| compound | symmetry | system | functional | remark | result | measured |
|---|---|---|---|---|---|---|
| hcp Au | P63/mmc | - | GGA-PBE | - | elastic tensor component C33 181.8 GPa; elastic tensor component C44 19.21 GPa; Voigt-Reuss-Hill Poisson ratio ν_VRH 0.421; longitudinal sound speed in the polycrystalline material 3.044 km/s; transverse sound velocity vt of the polycrystalline aggregate 1.126 km/s; Debye temperature ΘD from the average sound velocity 145.2 K | Au (Fm-3m): longitudinal speed of sound = 3.24 km/s (approximate); Au (fcc, Fm-3m): Debye temperature = 162 K; Au (phase not stated): Poisson's ratio = 0.42 (form not known), transverse speed of sound = 1200 m/s (from measured elastic properties) |
| AgCuCoSn | F-43m | at 5 GPa | GGA-PBE | - | near-Fermi-level density of states (DOS, window half-width ≈ 0.2 eV) 0.663 states/eV per atom; avg. Fermi velocity vF 4.755 10⁵ m/s; spin polarisation near the Fermi level -28.02 % | - |
| ZrGeO4 | P4/nbm, #125 | - | GGA-PBE | - | Debye temperature ΘD from the average sound velocity 536.2 K | - |
| Zr3NbSe8 | Pmm2 | - | DFT-LDA | - | near-Fermi-level density of states (DOS, window half-width ≈ 0.4 eV) 0.284 states/eV per atom | - |
| ordered MgHf0.5Zr0.5O3 | P4/mmm, #123 | - | WC | - | ΔHf -2.7 eV atom⁻¹ | - |
| MgAl2H8 | - | sheet, +0.5% biaxial strain in its plane | r²SCAN | - | ionization potential (IP) 8.2 eV | - |
| In4GaAlAs6 | Cm, #8 | - | MACE-MPA-0 (machine-learned potential) | - | wavenumber of the lowest-lying optical phonon at the Brillouin zone centre (negative if imaginary) 44.56 cm-1 | - |
| spinel Y2CdS4 | - | biaxially strained by +1% in the (001) plane, cell otherwise fixed | GGA-PBEsol | - | mh* (harmonic average over directions) 0.490 mₑ; elastic strain energy 2.226 meV atom⁻¹; ⟨σ∥⟩ (tension positive) 1.420 GPa | - |
| Zn4As2S | P3m1, #156 | - | GGA-PBEsol | - | wavenumber of the lowest-lying optical phonon at the Brillouin zone centre (negative if imaginary) -38.13 cm-1 | - |
| ordered Ba0.5Sr0.5HfO3 | P4/mmm, #123 | biaxially strained by +2% in the (001) plane, cell otherwise fixed | revTPSS | doubtful | mh* (harmonic average over directions) 1.253 mₑ | - |
| cubic perovskite CsHgF3 | Pm-3m | - | GGA-PBEsol | - | ΔHf -2.0 eV atom⁻¹ | - |
| LiCr3Mn2O8 | R-3m, #166 | - | r²SCAN | - | total magnetic moment per atom 1.2 μ_B/atom | - |
| MgPdTe4 | P2_1/c, #14 | - | SevenNet-0 (machine-learned potential) | - | bulk modulus 42 GPa | - |
| AgCd2CCl | Pmm2, #25 | chemically ordered, Pmm2 | HSE06@PBE | - | calculated band gap 1.5 eV | - |
| InAl7P8 | R3m | - | PET-MAD-S 1.6 (machine-learned potential) | - | bulk modulus 78 GPa | - |
| LiMnInF6 | P321, #150 | - | PBE+U | - | volume 13 Å3/atom | - |
| KMo2AgC2 | P-6m2 | -1.5% uniaxial strain along [0001] | SevenNet-l3i5 (machine-learned potential) | - | volume 16 Å3/atom | - |
| CrMoO6 | - | two-dimensional crystal, both in-plane lattice constants changed by -0.5% | r²SCAN | doubtful | calculated band gap 1.3 eV | - |
| InSbO2Te2 | Cmmm | - | MACE-MPA-0 (machine-learned potential) | - | volume 23 Å3/atom | - |
| Pb3TiO5 | I4/mcm | - | GGA-PBEsol | - | conduction-band effective mass 0.85 mₑ | - |
| cubic SrFeO3 | - | magnetic moments reversed on every other (001) plane | PW91 | - | near-Fermi-level density of states (DOS, window half-width ≈ 0.4 eV) 0.278 states/eV per atom; largest single-site spin moment (m_max) 2.889 μ_B | SrFeO3 (cubic perovskite, Pm-3m): ordered moment = 2.7 μB (for Fe, 77 K, stoichiometric, helical order) |
| rock-salt SrO | Fm-3m, #225 | - | r²SCAN | - | volume 17 Å3/atom | volume = 14.99 Å³/atom (diffraction) |
| InSc3O6 | R3, #146 | - | MACE-MPA-0 (machine-learned potential) | - | G_Hill 76.41 GPa; VRH-averaged elastic modulus E 198.4 GPa; elastic tensor component C11 282.0 GPa; elastic tensor component C12 132.6 GPa; elastic tensor component C13 101.9 GPa; elastic tensor component C33 246.0 GPa | - |
| NbRu2Al | P4/mmm, #123 | under +4.5% shear between [110] and [001] | revPBE | - | near-Fermi-level density of states (DOS, window half-width ≈ 0.2 eV) 0.327 states/eV per atom; avg. Fermi velocity vF 3.990 10⁵ m/s; elastic strain energy 9.248 meV atom⁻¹; σ_shear 4.383 GPa | - |